crystal, space group, system, experiment, functional, remark, result
rhombohedral manganese zirconium oxide MnZrO3, R-3, -, -, AM05, -, magnetic moment 0.00 μB/atom
trigonal Pb6C5Ge, P31m, -, -, MACE-MPA-0 (machine-learned potential), -, bulk modulus 69 GPa
orthorhombic niobium titanium silicide NbTi2Si6, C222, uniaxial strain ε = -0.75% along [010], -, PBEsol, -, density of states within about 0.2 eV of the Fermi level 0.306 states/eV per atom
macedonite (lead titanium oxide), -, -, -, GW (G₀W₀@PBE), -, calculated band gap 3.55 eV
monoclinic magnesium cadmium tin oxide Mg2Cd3Sn3O8, C2, -, -, r²SCAN, -, electron effective mass 1.04 m_e
cubic Al-Co compound AlCo, Pm-3m, in the TiCo lattice, "unstrained AlCo (Pm-3m): Debye temperature 630 K (calorimetric, adiabatic low-temperature calorimetry)", PET-OMat-S (machine-learned potential), -, longitudinal speed of sound in a polycrystal 5.776 km/s; transverse speed of sound in a polycrystal 3.362 km/s; elastic Debye temperature 469.1 K
tetragonal thorium technetium silicide ThTc2Si2, I4/mmm, (001)-plane biaxial strain: +1.6%, -, SevenNet-l3i5 (machine-learned potential), -, lowest optical phonon at the zone centre (negative if imaginary) 57.09 cm⁻¹
indium monoarsenide, -, "uniaxial ε_[111] = +2%, ε_⊥ = 0", "unstrained InAs (zincblende, F-43m): highest zone-centre phonon 217.4 cm⁻¹ (300 K, polarized micro-Raman)", PBE, without LO-TO splitting, highest zone-center phonon 197 cm-1
trigonal B2NP, P3m1, -, -, PBE, -, density of states within about 0.4 eV of the Fermi level 0.032 states/eV per atom
Al4P3Sb, Amm2, -, -, PBEsol, doubtful: it includes the strain energy of another functional's geometry, formation energy -0.39 eV/atom
Zn2SSe, P3m1, -, -, PET-OMAD-S (machine-learned potential), -, volume 20.8 Å³/atom
indium monoantimonide, -, (111)-plane biaxial strain: +2%, "unstrained InSb (zinc blende, F-43m): band gap 0.24 eV", HSE06, doubtful: the gap is so narrow that the bands may be crossed or inverted, calculated smallest direct gap 0.101 eV
palladium aluminum iodide Pd5AlI2, -, "two-dimensional structure, +1.5% in-plane uniaxial strain perpendicular to the shortest lattice vector", -, r²SCAN, -, work function 4.60 eV
Pt2SSe3, P-1, -, -, optB86b-vdW, doubtful: it includes the strain energy of another functional's geometry, formation energy -0.39 eV/atom
monoclinic Pt-Cu-Al compound PtCu3Al6, Pm, uniaxial strain ε = +1% along [001], -, PBEsol, -, lattice constant a 5.011 Å; lattice constant b 4.134 Å; lattice constant c 7.239 Å; density 6.064 g/cm³; mean distance to the nearest neighbour 2.467 Å; shortest distance from Pt to its first shell of neighbours 2.476 Å
cubic K8SeS3, Pm-3m, -, -, WC, -, calculated smallest direct gap 2.203 eV
triclinic SiGeO4, P1, pressure: 4 GPa, -, PBE, -, hole mass (harmonic mean over directions) 2.340 m_e
monoclinic tantalum niobium oxide TaNbO5, Pm, uniaxial strain ε = +2% along [100], -, GW (G₀W₀@PBE), -, calculated smallest direct gap 3.946 eV
orthorhombic Nb-W-Al compound Nb3W3Al2, Pmm2, -, -, PBEsol, -, density of states within about 0.2 eV of the Fermi level 0.880 states/eV per atom
LaCuOSe, P4/nmm, -, volume 18.19 Å³/atom (diffraction), PBE, -, volume 18.4 Å³/atom
trigonal potassium germanium fluoride, P-3m1, -, volume 14.13 Å³/atom (diffraction), PBEsol, -, volume 14.2 Å³/atom
tetragonal lithium zinc antimonide, P4/nmm, "(100) in-plane biaxial strain of +1.5%, no out-of-plane cell relaxation", -, r²SCAN, -, mean distance to the nearest neighbour 2.796 Å; shortest distance from Sb to its first shell of neighbours 2.746 Å; longest distance from Sb to its first shell of neighbours 3.109 Å
SbVS4, P3m1, -, -, SCAN, -, density of states within about 0.2 eV of the Fermi level 0.525 states/eV per atom; spin polarisation near the Fermi level 44.82 %; largest spin moment on one atom 1.347 μB
W2SnS5Se, -, two-dimensional structure, -, PBE, -, density of states within about 0.2 eV of the Fermi level 0.230 states/eV per atom
SnGeSe2, -, "two-dimensional structure, +2% in-plane biaxial strain", -, PBEsol+SOC, doubtful, ionization potential 4.79 eV
monoclinic tantalum niobium selenide TaNbSe3, P21/m, -, -, PBE, -, formation energy -0.81 eV/atom
WZrS4, -, sheet, -, PBEsol, doubtful: it includes the strain energy of another functional's geometry, formation energy -1.04 eV/atom
4H-carborundum, -, (0001)-plane biaxial strain: +0.8%, "unstrained SiC (3C, F-43m): smallest direct gap 5.8 eV (X5v-X1c critical point transition, assigned with band calculation, reflectivity)", GW (G₀W₀@PBE), -, calculated smallest direct gap 4.285 eV
orthorhombic tungsten molybdenum nitride WMoN2, Pmm2, -, -, PBE, -, lowest optical phonon at the zone centre (negative if imaginary) 95.47 cm⁻¹
trigonal Nb2S3Se, P3m1, -, -, PBEsol, -, density of states within about 0.2 eV of the Fermi level 0.873 states/eV per atom
cubic Pt-Tl compound PtTl4, Im-3m, pressure: 2 GPa, -, PBE, -, calculated band gap 0.00 eV
orthorhombic Ta-Ir-Co compound Ta2IrCo5, Amm2, -, -, MACE-MPA-0 (machine-learned potential), -, shear modulus (Hill average) 105.0 GPa; Young's modulus (Hill average) 277.3 GPa; Poisson's ratio (Hill average) 0.321; longitudinal speed of sound in a polycrystal 5.366 km/s; transverse speed of sound in a polycrystal 2.756 km/s; elastic Debye temperature 393.4 K